Computed values

Crystal, Symmetry, System, lab value, Theory, Remark, Calculated bandgap energy [eV]
NaLi2N3C3O3, "Cm, monoclinic", -, -, HSE06@PBE, -, 6.04
WRh3, "P6_3/mmc, hexagonal", -, -, BLYP, -, 0.00
VSnS4, "C2/m, monoclinic", "ultrathin sheet, 1 monolayer", -, DFT-PBEsol, -, 0.00
ScVAs2Br2, "Pm, monoclinic", "ultrathin sheet, 1 monolayer", -, hybrid DFT (HSE06), -, 1.35
ZnNiTe2(10-10) slab, "P-3m1, trigonal", film thickness 7.3 Å, -, DFT-PBE, -, 0.00
Ru2GaP(100) slab, "P2_1, monoclinic", film thickness 9.5 Å, -, DFT-PBEsol, -, 0.00
gold(110) slab, -, film thickness 10.1 Å, "bulk Au (Fm-3m): band gap = 0 eV (a metal, no gap)", DFT-PBE, -, 0.00
LaScTaNbO8, "C2, monoclinic", -, -, hybrid DFT (HSE06), -, 4.98
Cu6Br2FI3, "P31m, trigonal", -, -, DFT-PBEsol, doubtful: the gap is so narrow that the bands may be crossed or inverted, 0.04
ordered Sc0.6Al0.4N, "C2/m, monoclinic", -, -, B3LYP, -, 2.17
Co2Sb, P4/nmm, "(100) surface, 5.6 Å film", -, DFT (LDA), -, 0.00
1T-hafnium diselenide, -, "ultrathin sheet, N = 3 layers", "bulk HfSe2 (P-3m1): band gap = 1.0 eV (295 K, scanning tunnelling spectroscopy)", DFT-PBE, -, 0.36
ordered In0.5Al1.5O3, "Cm, monoclinic", -, -, PBEsol+D3(BJ), -, 3.16
ScGe2SbSe5, "P3m1, trigonal", "ultrathin sheet, 1 monolayer", -, DFT (LDA), -, 0.74
In3Ga3Sb2As4(010) slab, "Cm, monoclinic", film thickness 19.2 Å, -, PBEsol0, -, 1.40
Hf2GeSiO8, "I-4m2, tetragonal", -, -, HSE06@PBE, -, 6.82